First-principles data

Cs2HgS2 [Pbam] | r2SCAN+rVV10 | m*$_{DOS}$ (electrons): 0.82 m₀ | effective density of states in the conduction band at room temperature: 1.9e+19 cm^-3 | spacing of the two lowest CBs: 0.00 eV | hole effective mass m$_{h}$*: 4.2 m₀ | hole DOS mass m$_{dh}$: 7.1 m₀ | 300 K effective density of valence-band states N$_{V}$: 4.8e+20 cm^-3
Ni15Al4Ge [P4/mmm] | r2SCAN | per-atom electron population of the occupied Ni(3d) states: 8.9 | barycentre of the filled part of the Ni 3d band referenced to the Fermi energy: -2.07 eV | per-atom electron population of the occupied Al(3p) states: 2.4 | barycentre of the filled part of the Al 3p band referenced to the Fermi energy: -4.37 eV | per-atom electron population of the occupied Ge(4s) states: 1.5 | barycentre of the filled part of the Ge 4s band referenced to the Fermi energy: -9.71 eV
K3NpO2F5 [I41/amd] | HSE06 | calculated minimum direct energy gap: 3.99 eV
Pt7Sb [Fm-3m] | r2SCAN | shear elastic modulus: 33.2 GPa | tensile modulus: 95.3 GPa | Poisson's ratio: 0.43 | ρ: 19.4 g cm⁻³ | bulk modulus of elasticity: 239 GPa | universal elastic anisotropy index: 0.24
Au$_{5}$Zn$_{3}$In [P6$_{3}$/mcm, no. 193] | r2SCAN | formation energy: -0.14 eV atom⁻¹
cubic cesium cadmium chloride | HSE06 | calculated E$_{g}$: 3.18 eV; vs experimental value: CsCdCl3 (P63/mmc): optical gap = 4.75 eV (optical absorption)
Zr4PdSn [P4/mcc] | r2SCAN | principal EFG component V$_{zz}$ at the Zr site: 4.84 ×10²¹ V/m² | Zr-site field-gradient asymmetry parameter: 0.18 | unsigned quadrupole coupling constant (QCC) of Zr: 20.6 MHz | highest nuclear quadrupole resonance frequency of zirconium: 6.14 MHz | principal EFG component V$_{zz}$ at the Pd site: -0.97 ×10²¹ V/m² | Pd-site field-gradient asymmetry parameter: 0.00
Pa(PO$_{4}$)F$_{2}$ [Pmmn, no. 59] | r2SCAN+rVV10 | linear pressure coefficient of E$_{g}$: 26.9 meV/GPa | calculated hydrostatic deformation potential of the gap (dE_g/dlnV): -0.70 eV | calculated logarithmic volume derivative of the minimum direct bandgap: -0.83 eV | bulk modulus of elasticity: 26.1 GPa
RhSiTe [P2$_{1}$/c, no. 14] | r2SCAN | atomic volume: 19.3 A^3/atom
YAu$_{2}$In [P6$_{3}$/mmc, no. 194] | r2SCAN | calculated band gap with SOC: 0.00 eV
LaAu$_{5}$Ga$_{3}$ [Cmcm, no. 63] | r2SCAN | ε$_{2}$^inter(3 eV): 13 | ε$_{2}$^inter(5 eV): 5.4
La$_{4}$ZnGa$_{3}$ [I4/mmm, no. 139] | r2SCAN | per-atom electron population of the occupied La(5d) states: 2.3 | barycentre of the filled part of the La 5d band referenced to the Fermi energy: -1.77 eV | per-atom electron population of the occupied La(4f) states: 0.2 | barycentre of the filled part of the La 4f band referenced to the Fermi energy: -0.90 eV | per-atom electron population of the occupied Zn(3d) states: 9.9 | barycentre of the filled part of the Zn 3d band referenced to the Fermi energy: -7.19 eV